DFT results

SnZnSe₂ (No. 187) was studied in rVV10, where its mean atomic volume equals 31.1 Å^3/atom.
Measurements on AlRu (Pm-3m) find a volume of 13.39 Å³/atom (diffraction). Within r²SCAN, B2 AlRu (No. 221) is found to have a mean atomic volume of 13.4 Å^3/atom.
Within PET-MAD-S 1.6 (machine-learned potential), ordered HgS₀.₂₅Se₀.₅Te₀.₂₅ (No. 6) is found to have a mean atomic volume of 30.2 Å^3/atom.
Ba₂ZrPbO₆ (No. 123) was studied in PET-MAD-S 1.6 (machine-learned potential), where its mean atomic volume equals 15.3 Å^3/atom.
Sr₃Ru₂O₅Br₂ (No. 139) was studied in LDA, where its mean atomic volume equals 16.1 Å^3/atom.
Within PBE, Hf4ZnSi (I422) (-2% uniaxial strain along [110]) is found to have a mean atomic volume of 19.0 Å^3/atom.
Within LDA, NiCu5 (C2/m) (-2.25% biaxial strain in the (001) plane) is found to have a mean atomic volume of 10.6 Å^3/atom.
In the lab, unstrained BiSe (Fm-3m) shows a volume of 26.87 Å³/atom (diffraction). Within PBE+D3(BJ), nevskite (bismuth monoselenide) (No. 164) (biaxially strained by -0.5% in the (0001) plane) is found to have a mean atomic volume of 29.0 Å^3/atom.
FeCoB₂ (No. 119) (+2% uniaxial deformation along [100]) was studied in MACE-MPA-0 (machine-learned potential), where its mean atomic volume equals 7.8 Å^3/atom.
Within LDA, ordered Ta₀.₇₅Nb₀.₂₅C (No. 12) is found to have a mean atomic volume of 10.8 Å^3/atom.
Measurements on Li3N (P6/mmm) find a volume of 11.36 Å³/atom (diffraction). Within PBEsol, α-lithium nitride is found to have a mean atomic volume of 10.8 Å^3/atom.
Within PET-OMAD-S (machine-learned potential), ordered HfSn₀.₅Si₀.₅O₄ (No. 119) (biaxially strained by +3% in the (001) plane) is found to have a mean atomic volume of 12.3 Å^3/atom.
Within SevenNet-0 (machine-learned potential), TiNiSi₄ (No. 166) (-3% uniaxial deformation along [11̄00]) is found to have a mean atomic volume of 14.9 Å^3/atom.
SnReS₃Se (No. 156) was studied in PBE+D3(BJ), where its mean atomic volume equals 20.3 Å^3/atom.
Within GFN1-xTB (tight binding), W6Mo (Fmmm) (-1% biaxial strain in the (010) plane) is found to have a mean atomic volume of 17.1 Å^3/atom.
When unstrained TiO2 (I41/amd) is measured, the volume is 11.35 Å³/atom (298 K, diffraction). Within PBEsol, anatase TiO2 (I41/amd) (+3% biaxial strain in the (001) plane) is found to have a mean atomic volume of 11.6 Å^3/atom.
RuNiSi4 (R-3m) (at 7.5 GPa) was studied in r²SCAN, where its mean atomic volume equals 13.4 Å^3/atom.
GeSiO4 (Cmmm) (+2% uniaxial strain along [100]) was studied in r²SCAN, where its mean atomic volume equals 8.7 Å^3/atom.
ordered PbS₀.₅Se₀.₅ (No. 166) was studied in MACE-MPA-0 (machine-learned potential), where its mean atomic volume equals 28.7 Å^3/atom.
ordered Hf₀.₅Zr₀.₅O₂ (No. 166) was studied in PBEsol, where its mean atomic volume equals 10.7 Å^3/atom.
Measurements on BiSCl (Pnma) at ambient pressure find a volume of 25.79 Å³/atom (diffraction). demicheleite-(Cl) (bismuth sulfochloride) (3 GPa) was studied in PBE+D3, where its mean atomic volume equals 24.1 Å^3/atom.
Within GFN1-xTB (tight binding), In₃P₂As (No. 119) is found to have a mean atomic volume of 27.0 Å^3/atom.
Within PBEsol, ZnPbSTe (R3m) is found to have a mean atomic volume of 25.0 Å^3/atom.
Within PBE, ordered In₀.₅GaAl₀.₅O₃ (No. 8) (biaxially strained by +0.5% in the (100) plane) is found to have a mean atomic volume of 11.7 Å^3/atom.
In the lab, CuS (P63/mmc) at ambient pressure shows a volume of 17.04 Å³/atom (diffraction). Within PET-MAD-S 1.6 (machine-learned potential), CuS (P42/mmc) (at 10 GPa) is found to have a mean atomic volume of 15.9 Å^3/atom.
WPCl (P-6m2) was studied in LDA, where its mean atomic volume equals 16.4 Å^3/atom.
ordered Nb₀.₅Ta₀.₅TiSi₂ (No. 47) was studied in r²SCAN, where its mean atomic volume equals 15.1 Å^3/atom.
When SiC (R3m) is measured, the volume is 10.35 Å³/atom (diffraction). SiC (Pmm2) was studied in SevenNet-l3i5 (machine-learned potential), where its mean atomic volume equals 11.1 Å^3/atom.
Within PBEsol, NbVO₅ (No. 8) (biaxially strained by -1.5% in the (001) plane) is found to have a mean atomic volume of 12.8 Å^3/atom.
Within GFN1-xTB (tight binding), GaAlP2 (P-4m2) is found to have a mean atomic volume of 21.9 Å^3/atom.
LiCuZr4Sb6 (I-42m) (-1% uniaxial strain along [110]) was studied in PET-OMat-S (machine-learned potential), where its mean atomic volume equals 22.6 Å^3/atom.
gallium antimonide (GaSb) was studied in LDA, where its mean atomic volume equals 27.8 Å^3/atom.